First-principles data

cryolite-type Na3ScCl6 by r²SCAN => volume 24 Å³ per atom
tin selenide Sn5Se7 (space group C2/m, no. 12) by r2SCAN+rVV10 => volume 27 Å³ per atom
Al2SiO4F2 (space group Pnma) by r²SCAN => volume 10 Å³ per atom; vs lab value: volume = 9.55 Å³/atom (293 K, diffraction)
silver mercury tin sulfide Ag2HgSnS4 (space group I-42m, no. 121) by r2SCAN+rVV10 => volume 24 Å³ per atom
low-temperature tetragonal La2NiO4 by r2SCAN+U => volume 14 Å³ per atom; vs lab value: volume = 13.51 Å³/atom (diffraction)
cesium manganese fluoride Cs2MnF5 (space group P4/mmm, no. 123) by r2SCAN+U => volume 22 Å³ per atom
Ba4NiSbO8 (space group Cmmm, no. 65) by r2SCAN+U => volume 16 Å³ per atom
Ce2AuP2O (space group P-1, no. 2) by r²SCAN => volume 20 Å³ per atom; vs lab value: Ce2AuP2O (C2/m): volume = 20.25 Å³/atom (293 K, diffraction)
lanthanum scandium oxide La3Sc5O12 (space group Ia-3d, no. 230) by r²SCAN => volume 14 Å³ per atom
hafnium carbodiimide (Hf(CN2)2) (space group Pbcn, no. 60) by r²SCAN => volume 16 Å³ per atom
NiS2O6F2 (space group P-3, no. 147) by r2SCAN+U+rVV10 => volume 13 Å³ per atom
MgZnSe2 (space group Pmc21) by r2SCAN+rVV10 => volume 24 Å³ per atom
iron hafnium chloride FeHfCl6 (space group C2/c, no. 15) by r2SCAN+U+rVV10 => volume 25 Å³ per atom; vs lab value: FeHfCl6 (P-31c): volume = 25.10 Å³/atom (diffraction)
Sr2LaIrO6 (space group P21/c) by r²SCAN => volume 15 Å³ per atom
AgNb2F12 (space group P-1) by r2SCAN+rVV10 => volume 14 Å³ per atom
Hf-Ni-Ir compound Hf2NiIr5 (space group Pbam, no. 55) by r²SCAN => volume 15 Å³ per atom
rubidium titanium bromide Rb3Ti2Br9 (space group Cmc2_1, no. 36) by r2SCAN+U+rVV10 => volume 32 Å³ per atom
elpasolite K2NaInF6 by r²SCAN => volume 16 Å³ per atom
silver bismuth selenide Ag3BiSe4 (space group C2/m, no. 12) by r²SCAN => volume 23 Å³ per atom
yttrium zinc oxide Y2ZnO4 (space group C2/m, no. 12) by r²SCAN => volume 14 Å³ per atom
Mg4Se3S (space group R3m) by r2SCAN+rVV10 => volume 25 Å³ per atom
Suzuki-type Na6CdCl8 by r²SCAN => volume 24 Å³ per atom
Ta(NH3)3F5 (space group P2_1/c, no. 14) by r2SCAN+rVV10 => volume 8 Å³ per atom
calcium gallium nitride Ca6GaN5 (space group P6_3/mcm, no. 193) by r²SCAN => volume 17 Å³ per atom
Zn2Sn3O8 (space group C2/m) by r²SCAN => volume 12 Å³ per atom
EuAgSeF (space group P4/nmm, no. 129) by r²SCAN => volume 20 Å³ per atom; vs lab value: volume = 19.89 Å³/atom (293 K, diffraction)
La(CN2)Cl (space group P2_1/m, no. 11) by r²SCAN => volume 16 Å³ per atom; vs lab value: volume = 15.92 Å³/atom (diffraction)
ν-dysprosium borate (space group P-1, no. 2) by r²SCAN => volume 11 Å³ per atom
calcium copper oxide Ca2Cu2O5 (space group Pna2_1, no. 33) by r²SCAN => volume 13 Å³ per atom
lutetium yttrium oxide Lu3Y13O24 (space group C2, no. 5) by r²SCAN => volume 15 Å³ per atom
Ca2SiF8 (space group C2/m, no. 12) by r²SCAN => volume 12 Å³ per atom
gallium tin oxide Ga2SnO4 (space group Ama2, no. 40) by r²SCAN => volume 15 Å³ per atom